Calculated properties

SbIn2Bi3 [P-6m2], Si-for-In substitution (Si_In), 1 in 8; DFT (PBE); lattice parameter a 4.270 angstrom; unit-cell parameter c 12.05 angstrom; ⟨d⟩ from the doped site to its 6 NNs 2.919 angstrom; ΔV/V (per-atom volumes) -2.044 %
YScInN3 [I4mm]; DFT (PBEsol); lattice parameter a 3.302 angstrom; unit-cell parameter c 13.99 angstrom; calculated density 6.328 g/cm3; average nearest-neighbor distance ⟨d_NN⟩ 2.253 angstrom; shortest interatomic distance 2.211 angstrom
WMoS2Se2 [P3m1], Cr substituting for W, 1 in 4; PBE+D3(BJ) (remark: doubtful); lattice parameter a 3.202 angstrom; unit-cell parameter c 12.41 angstrom; ⟨d⟩ from the doped site to its 6 NNs 2.393 angstrom; ΔV/V (per-atom volumes) -1.051 %
platinum; DFT (PBE); lattice parameter a 3.970 angstrom; calculated density 20.71 g/cm3; average nearest-neighbor distance ⟨d_NN⟩ 2.807 angstrom; average distance between Pt and its 12 nearest neighbours 2.807 angstrom [measured: a = 3.924 Å (fcc, 298 K), density = 21.45 g/cm³ (native platinum)]
wurtzite indium(III) phosphide, Ge-for-P substitution (Ge_P), 5.56% Ge; DFT (PBE); lattice parameter a 4.214 angstrom; unit-cell parameter c 6.920 angstrom; ⟨d⟩ from the doped site to its 4 NNs 2.614 angstrom; ΔV/V (per-atom volumes) 0.668 %
barium titanium oxide [P4mm], under -2.4% of biaxial strain in the (001) plane; DFT (PBE); lattice parameter a 3.900 angstrom [measured: unstrained BaTiO3 (ferroelectric tetragonal perovskite, P4mm): a = 3.992, c = 4.036 Å (300 K)]
InAlN2, (11-20) film, about 8 Å thick (on the ordered crystal's own axes); DFT (PBEsol); lattice parameter a 5.442 angstrom; lattice parameter b 5.723 angstrom; average nearest-neighbor distance ⟨d_NN⟩ 1.918 angstrom; vertical height h between the lowest and highest atoms 6.987 angstrom
NaBiSn2O6 [R3]; DFT (PBEsol); lattice parameter a 5.668 angstrom; unit-cell parameter c 14.03 angstrom
lithium chloride [I4/mmm]; DFT (PBE); lattice parameter a 3.638 angstrom; unit-cell parameter c 5.144 angstrom; calculated density 2.068 g/cm3; average nearest-neighbor distance ⟨d_NN⟩ 2.572 angstrom; average distance between Li and its 6 nearest neighbours 2.572 angstrom [measured: LiCl (rock-salt, Fm-3m): density = 2.068 g/cm³ (298 K)]
MgZn2O3 [P-3m1], Sb-for-Mg substitution (Sb_Mg), under +3% of biaxial strain in the (0001) plane ({111} on the underlying cubic axes), 1 in 4; DFT (PBEsol); lattice parameter a 3.102 angstrom; unit-cell parameter c 7.459 angstrom; ⟨d⟩ from the doped site to its 6 NNs 2.273 angstrom; ΔV/V (per-atom volumes) 3.971 %
Hf3Zr3N4O6 [Cm]; r2SCAN meta-GGA; lattice parameter a 10.53 angstrom; lattice parameter b 4.045 angstrom; unit-cell parameter c 10.60 angstrom
In2GaSb3 [P3m1], Hg substituting for In (site 2 of 2), 1 in 8; DFT (PBEsol); lattice parameter a 4.494 angstrom; unit-cell parameter c 11.12 angstrom; ⟨d⟩ from the doped site to its 4 NNs 2.760 angstrom; ΔV/V (per-atom volumes) -0.624 %
SnGe2SeTe2 [Cm]; r2SCAN meta-GGA; lattice parameter a 7.860 angstrom; lattice parameter b 4.205 angstrom; unit-cell parameter c 10.31 angstrom
TiTaSi2 [Immm], Sb-for-Si substitution (Sb_Si), under +1% of biaxial strain in the (010) plane (on the ordered crystal's own axes), 1 in 16; DFT (PBE); lattice parameter a 3.607 angstrom; lattice parameter b 4.613 angstrom; unit-cell parameter c 7.595 angstrom; ⟨d⟩ from the doped site to its 12 NNs 2.985 angstrom; ΔV/V (per-atom volumes) 2.447 %
InAl2P3 [Cm], Sn-for-In substitution (Sn_In), 1 in 6; DFT (PBE); lattice parameter a 6.923 angstrom; lattice parameter b 12.02 angstrom; unit-cell parameter c 6.509 angstrom; ⟨d⟩ from the doped site to its 4 NNs 2.632 angstrom; ΔV/V (per-atom volumes) 0.331 %
Ga2AlAsSb2 [P3m1], Si-for-Al substitution (Si_Al), 1 in 4; r2SCAN meta-GGA; lattice parameter a 4.257 angstrom; unit-cell parameter c 10.35 angstrom; ⟨d⟩ from the doped site to its 4 NNs 2.562 angstrom; ΔV/V (per-atom volumes) 0.062 %
TiGeC2 [P63mc], Ga substituting for Ge, 1 in 8; DFT-LDA; lattice parameter a 3.239 angstrom; unit-cell parameter c 10.83 angstrom; ΔV/V (per-atom volumes) 0.498 %
In3GaTe2Se2 [Cm]; PBE+D3(BJ); lattice parameter a 17.03 angstrom; lattice parameter b 4.109 angstrom; unit-cell parameter c 7.088 angstrom; calculated density 5.565 g/cm3; average nearest-neighbor distance ⟨d_NN⟩ 2.655 angstrom; angle between the a and c axes of the conventional cell 95.48 degrees
alpha-SnO [P4/nmm], under -0.75% of biaxial strain in the (001) plane; PBE+D3(BJ); lattice parameter a 3.808 angstrom; unit-cell parameter c 4.783 angstrom [measured: unstrained SnO (P4/nmm): a = 3.849, c = 4.894 Å (296 K, diffraction)]
ditantalum silicide [I4/mcm]; r2SCAN meta-GGA; lattice parameter a 6.168 angstrom; unit-cell parameter c 5.050 angstrom [measured: a = 6.157, c = 5.04 Å (CuAl2 type)]
ZrTaW2Si8 [C222]; DFT (PBEsol); lattice parameter a 8.410 angstrom; lattice parameter b 8.613 angstrom; unit-cell parameter c 4.737 angstrom; calculated density 8.368 g/cm3; average nearest-neighbor distance ⟨d_NN⟩ 2.527 angstrom; average distance between W and its 14 nearest neighbours 2.851 angstrom
SnGe13Si2 [P3m1]; DFT (PBE); lattice parameter a 4.077 angstrom; unit-cell parameter c 26.78 angstrom
YB2C2 [C2/m]; DFT (PBE); lattice parameter a 7.561 angstrom; lattice parameter b 7.572 angstrom; unit-cell parameter c 3.576 angstrom
ScAlN2 [C2/m]; r2SCAN meta-GGA; lattice parameter a 15.76 angstrom; lattice parameter b 3.032 angstrom; unit-cell parameter c 5.287 angstrom
Au2In3Sn [R3m]; DFT (PBEsol); lattice parameter a 4.639 angstrom; unit-cell parameter c 22.85 angstrom
NbSn2S4Se2 [Cm]; PBE+D3(BJ); lattice parameter a 19.59 angstrom; lattice parameter b 3.608 angstrom; unit-cell parameter c 5.805 angstrom; calculated density 4.990 g/cm3; average nearest-neighbor distance ⟨d_NN⟩ 2.534 angstrom; angle between the a and c axes of the conventional cell 91.06 degrees
Zr2InN MAX phase, Hf-for-Zr substitution (Hf_Zr), 1 in 16; r2SCAN meta-GGA; lattice parameter a 3.287 angstrom; unit-cell parameter c 14.91 angstrom; ⟨d⟩ from the doped site to its 3 NNs 2.216 angstrom; ΔV/V (per-atom volumes) -0.304 %
palladium, substitutional Cu (Cu_Pd), 3.7% Cu; r2SCAN meta-GGA; lattice parameter a 3.901 angstrom; ⟨d⟩ from the doped site to its 12 NNs 2.730 angstrom; ΔV/V (per-atom volumes) -0.953 %
Ti2HfCN2 [I4/mmm]; DFT (PBE); lattice parameter a 3.133 angstrom; unit-cell parameter c 13.04 angstrom
MgZnPI [P3m1]; DFT (PBEsol); lattice parameter a 4.275 angstrom; unit-cell parameter c 7.027 angstrom; calculated density 3.697 g/cm3; average nearest-neighbor distance ⟨d_NN⟩ 2.442 angstrom; shortest interatomic distance 2.223 angstrom
WMo2 [P-3m1]; DFT (PBEsol); lattice parameter a 4.435 angstrom; unit-cell parameter c 2.720 angstrom
W2GeSi [P-6m2]; DFT (PBEsol); lattice parameter a 3.138 angstrom; unit-cell parameter c 7.095 angstrom; calculated density 12.85 g/cm3; average nearest-neighbor distance ⟨d_NN⟩ 2.516 angstrom; shortest interatomic distance 2.495 angstrom